First-principles data

formula  symmetry  system  method  remark  result  experiment
Pt₄Pd₅Zn₄  I4/m  -  PBEsol  -  lowest q = 0 optical phonon frequency ν_opt (minus sign if imaginary) 48.06 cm⁻¹  -
Cu₃AgBi₂O₆  P2₁/c  -  r2SCAN  -  volume per atom 13.8 A^3/atom  -
Sc₂GaAlN₄  Pm  -  DD-RSH-CAM  -  calculated max. energy gap near EF 4.387 eV; calculated gap between the highest occupied and lowest unoccupied levels 4.387 eV  -
Zr4NiS8  C2/m  neutral C interstitial, 26-atom cell, from the pure elements  BEEF-vdW  doubtful: it includes the strain energy of another functional's geometry  formation enthalpy 4.99 eV  -
SrCuZnGe₂  P4/nmm  (100)-oriented surface, 6.4 Å thick  LDA  -  electron work function 3.84 eV  -
Hf3ZrS7Te  P3m1  Se substituting for S (site 4 of 7), 1 in 28  MS-B86bl  -  DOS within ~0.4 eV of EF 0.165 states/eV per atom  -
AmOCl  P4/nmm  -  r2SCAN  doubtful  DOS within ~0.4 eV of EF 0.761 states/eV per atom; spin polarization ratio near the Fermi energy 100 %  -
Y₂NiZn  Fm-3m  Cu atom occupying a Ni lattice site (Cu(Ni)), 1 in every 8 substituted  PBEsol  -  substitution energy E_sub 0.23 eV  -
Pb₄CdSe₂STe₂  Cm  -  r2SCAN  -  hole effective mass mh* harmonically averaged over directions 0.258 mₑ; Pb₄CdSe₃Te₂–Pb₄CdS₃Te₂ mixing energy (R-3m endmembers as reference) 1.070 meV/atom  -
AgCuNiSn  R-3m  neutral Ni vacancy (V(Ni)), cell size N_atoms = 32  r2SCAN  -  mean radial shift ⟨Δr⟩ of the defect's first neighbours (negative if inward) -0.054 Å; largest atomic shift in the host crystal 0.136 Å  -
TiGaAl  I4₁/amd  neutral Ti on the Al site (Ti(Al)), 24-atom supercell, referenced to the pure elements  r2SCAN+D3(BJ)  -  formation enthalpy 0.70 eV  -
BaAgZn2  R3m  neutral Zn vacancy (site 1 of 2), 32-atom cell, from the pure elements  GAM  doubtful: it includes the strain energy of another functional's geometry  formation enthalpy 0.15 eV  -
TiV2Si6  C222  neutral Si vacancy (next to 5 Si, 1 Ti and 4 V), 36-atom cell  HSE06  -  DOS within ~0.4 eV of EF 0.331 states/eV per atom  -
CaYPt₂  -  slab cut parallel to the (110) plane, ~10 Å thick, indexed on the ordered crystal's axes, outermost Ca replaced by Cd  HISS  -  calculated E_gap 0.00 eV  -
CaB2NbO6  R-3  neutral B interstitial, 40-atom cell, from the pure elements  PBEsol  -  formation enthalpy 1.37 eV  -
MgSc₂N  P6₃/mmc  (10-10)-oriented surface, 11.1 Å thick  HSE06  -  calculated E_gap 0.00 eV  -
MgZn₂O₃  Amm2  -  DSH  -  calculated max. energy gap near EF 4.404 eV; calculated gap between the highest occupied and lowest unoccupied levels 4.404 eV  MgZn2O3 (alloy, P63mc): band gap 3.99 eV (film, optical transmission)
W₂Al₃Ge  Amm2  -  HSE06  -  calculated E_gap 0.00 eV  -
Ni4CuAuAl10  C2  -  PBEsol  -  DOS within ~0.4 eV of EF 0.313 states/eV per atom; Ni₂CuAl₅–Ni₂AuAl₅ mixing energy (P2 endmembers as reference) -1.444 meV/atom  -
VMo₃Ru₁₂  Imm2  -  PET-OMAD-S (machine-learned potential)  -  S-wave velocity of the polycrystalline material 3.399 km/s; Debye temperature derived from elastic moduli 473.2 K  -
InGa₄P₂N₂Sb  Imm2  -  PET-OMat-S (machine-learned potential)  -  heat of formation -0.13 eV per atom  -
Mg₂ZrFeRh₄  P4/mmm  Ca atom occupying a Mg lattice site (Ca(Mg)) (site 2 of 2), 1 in every 8 substituted  r2SCAN+rVV10  doubtful: it includes the strain energy of another functional's geometry  substitution energy E_sub 1.39 eV  -
Nb3Mo3AgAl  R3  Re substituting for Mo, 8.33% Re  v2-sregTM  -  DOS within ~0.4 eV of EF 1.012 states/eV per atom  -
Co₂Ag₃Al₃  Cm  (010)-oriented surface, 5.7 Å thick  PBEsol  -  E_surf 1.53 J m-2  -
Ca3Pd2  R-3  neutral Pd-on-Ca antisite (14-fold site), 30-atom cell  HISS  -  DOS within ~0.4 eV of EF 0.353 states/eV per atom  -
WMoRh₂  Pmm2  neutral W vacancy (V(W)), cell size N_atoms = 32  r2SCAN  -  DOS within ~0.4 eV of EF 0.820 states/eV per atom  -
aluminum orthoniobate  P2₁2₁2  (010)-oriented surface, 9.9 Å thick  HSE06  -  E_surf 1.17 J m-2  -
BaNi3Ga2  P-1  (001) surface, 13.9 Å film  SOGGA  -  electron work function 3.08 eV  -
BaNiGe  Cmce  -  PBEsol  -  heat of formation -0.51 eV per atom  -
Y₂RhZn₆  P-3m1  (11-20)-oriented surface, 8.4 Å thick  PBEsol  -  E_surf 1.40 J m-2  -
TaIr2Ga  I4/mmm  (100) surface, 6.0 Å film  PBEsol  -  E_surf 2.85 J m-2  -
YPd₇Si₂  I4/mmm  -  HSE06  -  DOS within ~0.2 eV of EF 0.236 states/eV per atom  -